Calculated properties

rock-salt CTi in No. 225 by DFT-r2SCAN -> isotropic Young's modulus 465 GPa [expt.: Young's modulus 450 GPa (fcc)]
tetragonal InSe2Tl by DFT-r2SCAN -> isotropic Young's modulus 35.9 GPa, isotropic Poisson's ratio 0.279, elastic constant C11 41.6 GPa, elastic constant C12 15.6 GPa, elastic constant C13 14.4 GPa, elastic constant C33 80.2 GPa [expt.: C11 42.11 GPa (single crystal, ultrasonic pulse-echo overlap), C12 12.59 GPa (single crystal, ultrasonic pulse-echo overlap), C13 8.93 GPa (single crystal, ultrasonic pulse-echo overlap), C33 83.54 GPa (single crystal, ultrasonic pulse-echo overlap)]
B12Zr in No. 225 by DFT-r2SCAN -> isotropic Young's modulus 499 GPa
hexagonal close-packed Tm by DFT-r2SCAN -> isotropic Young's modulus 80.3 GPa, isotropic Poisson's ratio 0.210, elastic constant C11 94.0 GPa, elastic constant C12 32.4 GPa, elastic constant C13 18.3 GPa, elastic constant C33 90.2 GPa [expt.: Young's modulus 73.9 GPa (hcp), Poisson's ratio 0.217 (hcp), C11 92.5 GPa (ultrasonic velocities at room temperature), C12 33.5 GPa (ultrasonic velocities at room temperature), C33 81.5 GPa (ultrasonic velocities at room temperature)]
rock-salt CsF by DFT-r2SCAN -> isotropic Young's modulus 28.3 GPa, elastic constant C11 51.2 GPa, elastic constant C33 51.2 GPa [expt.: Young's modulus 25.41 GPa (NaCl structure, polycrystal, 298 K, Voigt-Reuss-Hill average of single-crystal constants, from single-crystal elastic constants), C11 44.06 GPa (NaCl structure, single crystal, 298 K, adiabatic, ultrasonic)]
Co3O4 in Fd-3m by DFT-r2SCAN -> isotropic Young's modulus 237 GPa, isotropic Poisson's ratio 0.326, elastic constant C11 314 GPa, elastic constant C12 185 GPa, elastic constant C13 185 GPa, elastic constant C33 314 GPa [expt.: Young's modulus 219 GPa (polycrystal, 295 K, resonant ultrasound spectroscopy), Poisson's ratio 0.308 (polycrystal, 295 K, resonant ultrasound spectroscopy)]
AlB2-type B2V in No. 191 by DFT-r2SCAN -> isotropic Young's modulus 596 GPa, elastic constant C11 718 GPa, elastic constant C12 122 GPa, elastic constant C33 513 GPa, elastic constant C44 234 GPa [expt.: Young's modulus 510 GPa]
face-centered cubic Ag by DFT-r2SCAN -> isotropic Young's modulus 80.2 GPa, isotropic Poisson's ratio 0.371, elastic constant C12 93.1 GPa, elastic constant C13 93.1 GPa [expt.: Young's modulus 83 GPa (fcc), Poisson's ratio 0.37 (fcc, annealed), C12 89.7 GPa (fcc, single crystal, 298 K)]
cubic perovskite Cl3MnTl by DFT-r2SCAN -> isotropic Young's modulus 49.9 GPa, elastic constant C11 67.7 GPa, elastic constant C12 25.2 GPa, elastic constant C13 25.2 GPa, elastic constant C33 67.7 GPa, elastic constant C44 18.2 GPa